## W-Co-Pt compound WCoPt2 (I4/mmm, no. 139), opposite spins on successive (001) layers
PBEsol results
near-Fermi-level density of states (DOS, window half-width ≈ 0.4 eV): 1.132 states/eV per atom
maximum site-projected spin moment: 0.002 Bohr magnetons
E − E(FM start): 3.62 meV per Co atom

## U-Au compound UAu2 (Cmmm, no. 65)
HSE06 results
near-Fermi-level density of states (DOS, window half-width ≈ 0.4 eV): 0.440 states/eV per atom
maximum site-projected spin moment: 2.341 Bohr magnetons
observed: UAu2 (P6/mmm): ordered moment 1 μB (for U, 2 K, magnetometry and neutron diffraction)

## Ni2Pd4Cu3Sn3 (P3m1), at 6 GPa
r2SCAN results
near-Fermi-level density of states (DOS, window half-width ≈ 0.4 eV): 0.437 states/eV per atom

## Cu4SiGeTe6 (Cm, no. 8), -1.6% isotropic strain within the (100) plane
PBEsol results
near-Fermi-level density of states (DOS, window half-width ≈ 0.4 eV): 0.226 states/eV per atom
ΔE vs. the undeformed cell: 4.721 meV/atom
average in-plane stress (tensile positive): -1.882 GPa

## L21 GaNi2Fe, uudd state
optB86b-vdW results
near-Fermi-level density of states (DOS, window half-width ≈ 0.4 eV): 1.062 states/eV per atom
maximum site-projected spin moment: 2.696 Bohr magnetons
total energy with respect to the ferromagnetically initialised state: 79.86 meV per Fe atom

## nickel aluminum antimonide Ni12AlSb3 (P4/mmm, no. 123)
vdW-DF-C09 results
near-Fermi-level density of states (DOS, window half-width ≈ 0.4 eV): 0.708 states/eV per atom

## BaPbHfNbO6 (P4/nmm)
vdW-DF3-opt1 results
remark: doubtful: the average over energy may be far from the value at the Fermi level itself, and can even change the other way
near-Fermi-level density of states (DOS, window half-width ≈ 0.4 eV): 0.335 states/eV per atom

## TiVSn2S8 (P2/m)
rev-vdW-DF2 results
near-Fermi-level density of states (DOS, window half-width ≈ 0.4 eV): 0.395 states/eV per atom
spin polarization near EF: 31.80 %
maximum site-projected spin moment: 0.669 Bohr magnetons

## Hf-Zr-Pt-Au compound Hf2Zr2Pt3Au (P1, no. 1)
HSE03 results
near-Fermi-level density of states (DOS, window half-width ≈ 0.4 eV): 0.691 states/eV per atom

## V-Al-Fe compound VAl2Fe (I-4m2, no. 119)
PBEsol results
near-Fermi-level density of states (DOS, window half-width ≈ 0.4 eV): 0.929 states/eV per atom
spin polarization near EF: 11.37 %
maximum site-projected spin moment: 0.781 Bohr magnetons
ΔE relative to the I4/mmm configuration: -50.77 meV/atom

## palladium phosphide Pd5P (C2/m, no. 12), in the unit cell of Pd5As
PBEsol results
near-Fermi-level density of states (DOS, window half-width ≈ 0.4 eV): 0.683 states/eV per atom

## barium molybdenum nitride Ba3MoN3 (Cmcm, no. 63)
WC results
near-Fermi-level density of states (DOS, window half-width ≈ 0.4 eV): 0.395 states/eV per atom

## Mn-Fe-Pt-Ni compound Mn5FePt2Ni8 (P-1, no. 2), (001) plane strained biaxially by -3%, remaining dimensions unchanged
HSEsol results
near-Fermi-level density of states (DOS, window half-width ≈ 0.4 eV): 0.325 states/eV per atom
spin polarization near EF: -34.66 %
maximum site-projected spin moment: 3.833 Bohr magnetons

## Hf4ZrTi3O4 (Cm), +1.6% biaxial strain in the (010) plane
HSE06 results
near-Fermi-level density of states (DOS, window half-width ≈ 0.4 eV): 0.237 states/eV per atom

## Ta-Pt-Ga compound TaPt6Ga (Amm2, no. 38)
PBEsol results
near-Fermi-level density of states (DOS, window half-width ≈ 0.4 eV): 0.326 states/eV per atom
ΔE relative to the P4/mmm configuration: 7.267 meV/atom

## Ti-V-Rh compound TiVRh (P2/c, no. 13), -1.5% isotropic strain within the (001) plane
r2SCAN results
near-Fermi-level density of states (DOS, window half-width ≈ 0.4 eV): 0.956 states/eV per atom
ΔE vs. the undeformed cell: 5.660 meV/atom
average in-plane stress (tensile positive): -4.240 GPa